Simulation summary

- NaCl-type cadmium selenide, under 1 GPa pressure: GGA-PBEsol elastic constant C44 25.33 GPa, Poisson's ratio (Hill average) 0.320, longitudinal speed of sound in a polycrystal 4.051 km/s, transverse speed of sound in a polycrystal 2.086 km/s, elastic Debye temperature 247.9 K [measured: CdSe (P63mc) at ambient pressure: Poisson's ratio 0.38 (polycrystal, 295 K, from pulse-echo speeds of sound), longitudinal speed of sound 3.63 km/s, transverse speed of sound 1.622 km/s (polycrystal, 295 K, ultrasonic pulse-echo), Debye temperature 181 K]
- Sc3Ga4Si2 [P-62m, hexagonal]: PET-MAD-S 1.6 (machine-learned potential) elastic constant C44 33.26 GPa, Poisson's ratio (Hill average) 0.319, longitudinal speed of sound in a polycrystal 5.091 km/s, transverse speed of sound in a polycrystal 2.623 km/s, elastic Debye temperature 337.0 K
- Al3P2As [I-4m2, tetragonal]: PET-MAD-S 1.6 (machine-learned potential) elastic constant C44 58.96 GPa, Poisson's ratio (Hill average) 0.249, Vickers hardness (empirical estimate) 6.797 GPa, longitudinal speed of sound in a polycrystal 6.902 km/s, transverse speed of sound in a polycrystal 3.988 km/s, elastic Debye temperature 475.5 K
- MgAg6Al [P4/mmm, tetragonal]: PET-MAD-S 1.6 (machine-learned potential) elastic constant C44 39.41 GPa, Poisson's ratio (Hill average) 0.366, longitudinal speed of sound in a polycrystal 3.589 km/s, transverse speed of sound in a polycrystal 1.649 km/s, elastic Debye temperature 214.4 K
- Hf3Co4Zn [R-3m]: MACE-MPA-0 (machine-learned potential) elastic constant C44 46.14 GPa, Poisson's ratio (Hill average) 0.341, longitudinal speed of sound in a polycrystal 4.474 km/s, transverse speed of sound in a polycrystal 2.199 km/s, elastic Debye temperature 301.0 K
- ordered Cd0.8Hg0.2Te [I-4m2, tetragonal]: Stillinger-Weber (force field) elastic constant C44 22.14 GPa, Poisson's ratio (Hill average) 0.308, longitudinal speed of sound in a polycrystal 3.273 km/s, transverse speed of sound in a polycrystal 1.724 km/s, elastic Debye temperature 177.3 K
- V2AgCu [P4mm]: PET-MAD-S 1.6 (machine-learned potential) elastic constant C44 77.50 GPa, Poisson's ratio (Hill average) 0.346, longitudinal speed of sound in a polycrystal 5.138 km/s, transverse speed of sound in a polycrystal 2.492 km/s, elastic Debye temperature 346.8 K
- Sn3Ge2Pb [I-4m2]: SevenNet-0 (machine-learned potential) elastic constant C44 7.31 GPa, Poisson's ratio (Hill average) 0.404, longitudinal speed of sound in a polycrystal 2.828 km/s, transverse speed of sound in a polycrystal 1.137 km/s, elastic Debye temperature 118.7 K
- BaAg2Ga3 [P6/mmm, hexagonal]: PET-OMat-S (machine-learned potential) elastic constant C44 29.34 GPa, Poisson's ratio (Hill average) 0.314, longitudinal speed of sound in a polycrystal 3.488 km/s, transverse speed of sound in a polycrystal 1.816 km/s, elastic Debye temperature 215.1 K
- HfNiC [P-62m, hexagonal]: SevenNet-l3i5 (machine-learned potential) elastic constant C44 110.3 GPa, Poisson's ratio (Hill average) 0.396, longitudinal speed of sound in a polycrystal 5.364 km/s, transverse speed of sound in a polycrystal 2.227 km/s, elastic Debye temperature 333.6 K
- MgSn2S3 [P-3m1, trigonal]: PET-MAD-S 1.6 (machine-learned potential) elastic constant C44 44.79 GPa, Poisson's ratio (Hill average) 0.272, longitudinal speed of sound in a polycrystal 4.892 km/s, transverse speed of sound in a polycrystal 2.736 km/s, elastic Debye temperature 321.7 K
- CmNi2 [Fd-3m]: r²SCAN (remark: not the ground state) elastic constant C44 54.63 GPa, largest spin moment on one atom 6.724 μB, Poisson's ratio (Hill average) 0.338, longitudinal speed of sound in a polycrystal 3.796 km/s, transverse speed of sound in a polycrystal 1.878 km/s, elastic Debye temperature 253.2 K
- CdZn6Se7 [R3m, rhombohedral]: PET-OMAD-S (machine-learned potential) elastic constant C44 22.05 GPa, Poisson's ratio (Hill average) 0.315, longitudinal speed of sound in a polycrystal 4.170 km/s, transverse speed of sound in a polycrystal 2.169 km/s, elastic Debye temperature 253.6 K
- Zr4Au [I4/mmm, tetragonal]: EAM (force field) elastic constant C44 42.08 GPa, Poisson's ratio (Hill average) 0.385, longitudinal speed of sound in a polycrystal 4.056 km/s, transverse speed of sound in a polycrystal 1.756 km/s, elastic Debye temperature 208.8 K
- BaSrZn2SiGa [P3m1]: PET-MAD-S 1.6 (machine-learned potential) elastic constant C44 29.36 GPa, Poisson's ratio (Hill average) 0.254, longitudinal speed of sound in a polycrystal 4.103 km/s, transverse speed of sound in a polycrystal 2.357 km/s, elastic Debye temperature 263.2 K
- TiAuZnAl [F-43m, cubic]: GGA-PBEsol elastic constant C44 52.30 GPa, Drude plasma energy (mean over directions) 3.583 eV, resistivity times mean free path, ρλ (mean over directions) 12.95 10⁻¹⁶ Ω m², Poisson's ratio (Hill average) 0.435